{"compound": "CaCd2Sb2", "space_group": "P-3m1", "system": "2 GPa", "method": "r2SCAN meta-GGA", "remark": "doubtful", "mean clamped-ion dielectric constant": 13.29, "isotropic average of the lattice thermal conductivity tensor at 300 K [W/(m·K)]": 2.581, "phonon thermal conductivity κph in the plane normal to c at 300 K [W/(m·K)]": 2.729, "lattice contribution to the c-axis thermal conductivity at 300 K [W/(m·K)]": 2.284, "lattice thermal conductivity (κxx + κyy + κzz)/3 at 300 K with one isotope per element [W/(m·K)]": 2.595, "orientationally averaged refractive index in the long-wavelength limit": 3.645, "lab value": "CaCd2Sb2 (P-3m1) at ambient pressure: thermal conductivity = 1.06 W/(m K) (295 K, less the electrons' part, measured total less a negligible Wiedemann-Franz part)"}
{"compound": "V2Ni5Pd", "space_group": "I4/mmm", "method": "r2SCAN+rVV10", "enthalpy of formation [eV/atom]": -0.1}